At the GGA-PBEsol level, the (100) surface of Mg2IrSi2 [P4/mbm] (12.4 Å film) shows a surface energy of 1.74 J/m².
At the GGA-PBEsol level, the (110) surface of Cd2ZnSe3 [Cmc21] (12.3 Å film) shows a calculated band gap Eg of 1.39 eV. Measurements on bulk Cd2ZnSe3 (alloy, P63mc) find a band gap of 1.99 eV (295 K, photoluminescence).
According to BLYP, ZrTiSn [P-62m] has a DOS within ~0.4 eV of EF of 0.857 states/eV per atom.
At the MACE-MPA-0 (machine-learned potential) level, Au substituting for Pd in BaPd2Cu3 [P6/mmm] (1 in 12) shows a substitutional energy of 0.05 eV.
According to r²SCAN, WMo2Se4Te2 [Cm] has a hole conductivity effective mass (directional harmonic mean) of 0.994 mₑ.
According to r²SCAN, a (10-10)-oriented surface of MoPd3 [R-3m] (d_slab = 7.9 Å) has an average nearest-neighbor distance ⟨dNN⟩ of 2.645 Å, a distance between the top and bottom atomic planes of the slab of 7.378 Å and a separation of the closest pair of atoms of 2.488 Å.
According to GGA-PBEsol, Sn-site Bi (Bi(Sn)) in Nb4SnC2P [P-6m2] (1/4 substitution) has a substitutional energy of 0.86 eV.
At the r²SCAN level, Fe3Co2Ga [C2/m] shows a density ρ of 8.324 g cm⁻³, an average nearest-neighbor distance ⟨dNN⟩ of 2.437 Å, a lattice constant a of 8.605 Å, a b lattice parameter of 4.022 Å, a unit-cell parameter c of 4.992 Å and a β (conventional cell) of 124.9 deg.